Calculated properties

InGaAlSb3 (Cm), -1.5% uniaxial strain along [001]
functional: PBEsol
lowest Γ-point phonon frequency excluding acoustic modes (imaginary reported as negative): 44.58 cm-1

BaWO4 (Cmcm)
functional: OFR2
ΔH<sub>f</sub>: -2.64 eV per atom
expt.: BaWO4 (I41/a): formation enthalpy = -407.7 kcal/mol (298 K)

NiO (R-3m, #166), +1.5% uniaxial strain along [1-100]
functional: HSE06
remark: doubtful
harmonic average of the effective mass of holes over crystal directions: 0.892 m_e
expt.: unstrained NiO (rocksalt, Fm-3m): hole mass = 6 m_e

SnRh<sub>10</sub>Ge<sub>5</sub> (Pm, #6), +1.5% biaxial strain in the (001) plane
functional: PBEsol
DOS within ~0.4 eV of E<sub>F</sub>: 0.553 states/eV per atom
energy relative to the unstrained structure: 5.334 meV/atom
avg. in-plane stress (+ = tension): 3.889 GPa

La2Ga2In2O (I4/mmm)
functional: r²SCAN
DOS within ~0.2 eV of E<sub>F</sub>: 0.562 states/eV per atom

rock salt KCl
functional: PBEsol
lattice parameter a: 6.247 Å
crystal density: 2.031 g cm⁻³
mean nearest-neighbor separation: 3.124 Å
expt.: a = 6.293 Å (powder XRD), density = 1.988 g/cm³ (single crystal, given as specific gravity)

BiInCs<sub>2</sub>I<sub>6</sub> (Fm-3m, #225)
functional: GW (G₀W₀@r2SCAN)
calculated band-gap energy: 0.96 eV

NiPdCo<sub>2</sub>Ru<sub>4</sub> (Amm2, #38)
functional: HSE06
remark: doubtful
ΔH<sub>f</sub>: 0.12 eV per atom